Q: What does DFT-PBEsol give for Re4CoNiSn6 (Immm)?
A: The volume is 19 Å³/atom.

Q: What does DFT-PBEsol give for Al3PAs2 (I-4m2) (at 3 gigapascals)?
A: The volume is 21 Å³/atom.

Q: What does SCAN+rVV10 give for Tl2H2I3Br (Fmm2) (+1% (001) biaxial strain)?
A: The volume is 32 Å³/atom.

Q: What does DFT-PBEsol give for Sr2Pd3O5 (Cmmm)?
A: The volume is 14 Å³/atom.

Task: estimate the DFT (LDA) result for TaW2Ti (Imm2).
Answer: volume 16 Å³/atom

Task: estimate the r²SCAN+SOC result for Ba2Zn4Al2SiGe (Amm2) (uniaxial [001] strain of -1.5%).
Answer: volume 22 Å³/atom

Task: estimate the DFT-HSE06 result for Co3Si (Pm-3m) (+1.5% (111) biaxial strain).
Answer: volume 12 Å³/atom

Q: What does PET-OMAD-S (machine-learned potential) give for GaAlS2Se (Cm) (+0.5% (100) biaxial strain)?
A: The volume is 23 Å³/atom.

Task: estimate the DFT-PBEsol result for YAsS2 (Cm).
Answer: volume 26 Å³/atom

Task: estimate the DFT-HSE06 result for Ta2WO8 (Cm) (+1.5% (001) biaxial strain).
Answer: volume 14 Å³/atom

Q: What does DFT-r2SCAN give for YAlF6 (Fm-3m)?
A: The volume is 16 Å³/atom.

Task: estimate the MACE-MPA-0 (machine-learned potential) result for InAl3P4 (Amm2).
Answer: volume 22 Å³/atom

Task: estimate the DFT-PBEsol result for SnSi3Ge4 (P3m1).
Answer: volume 23 Å³/atom

Q: What does DFT (LDA) give for KTe (dipotassium ditelluride) (Pbam)?
A: The volume is 32 Å³/atom.
In the lab, KTe (P63/mmc) shows a volume of 42.70 Å³/atom (diffraction).

Q: What does MACE-MPA-0 (machine-learned potential) give for AgCu (Pm-3m)?
A: The volume is 15 Å³/atom.

Task: estimate the LAK result for Ta2CrIr (P4/mmm).
Answer: volume 16 Å³/atom

Q: What does DFT-PBEsol give for CoO (cobalt monoxide) (Cmc2_1)?
A: The volume is 10 Å³/atom.
In experiments on CoO (Fm-3m), the volume is 9.68 Å³/atom (diffraction).

Task: estimate the DFT-PBEsol result for SrCuCl4 (I4/mcm) (remark: not the ground state).
Answer: volume 24 Å³/atom

Task: estimate the DFT-r2SCAN result for Sn3S2Te (P-3m1).
Answer: volume 27 Å³/atom

Task: estimate the CHGNet 0.3.0 (machine-learned potential) result for Ba2MgInZn2Ga4 (C222) (-1.5% (001) biaxial strain).
Answer: volume 24 Å³/atom

Q: What does DFT-r2SCAN give for NbCuZn2 (P4/mmm)?
A: The volume is 14 Å³/atom.

Q: What does DFT (LDA) give for spinel germanium(IV) nitride?
A: The volume is 10 Å³/atom.

Q: What does SOGGA give for ScNi4Au (F-43m)?
A: The volume is 13 Å³/atom.

Q: What does DFT-r2SCAN give for SrMg2Sn2 (I4/mmm) (uniaxial [110] strain of +2.4%)?
A: The volume is 28 Å³/atom.

Q: What does r²SCAN+D3(BJ)-ATM give for BaBi2O4 (C2/m) (+1.2% biaxial strain in the (100) plane)?
A: The volume is 20 Å³/atom.

Task: estimate the GFN1-xTB (tight binding) result for WMo3S8 (P-6m2) (remark: doubtful: it relaxed to a cell whose proportions differ from the given one's by over 8%).
Answer: volume 18 Å³/atom

Task: estimate the DFT (LDA) result for CaTe (calcium telluride) (P6_3/mmc).
Answer: volume 30 Å³/atom
Measurements on CaTe (Fm-3m) find a volume of 31.93 Å³/atom (diffraction).

Task: estimate the DFT-PBEsol result for MoAuSe4 (P2/m).
Answer: volume 22 Å³/atom

Task: estimate the PBEsol+U result for PbFCl-type bismuthyl bromide.
Answer: volume 21 Å³/atom
Experiment gives it a volume of 20.64 Å³/atom (diffraction).

Q: What does PET-OMat-S (machine-learned potential) give for MnBeZn2O4 (I-42m) (uniaxial [110] strain of -2.4%)?
A: The volume is 11 Å³/atom.

Task: estimate the rVV10 result for Sn3Se4Te2 (P3m1).
Answer: volume 29 Å³/atom

Task: estimate the PET-OMat-S (machine-learned potential) result for Zn5Al2S8 (I-4m2).
Answer: volume 21 Å³/atom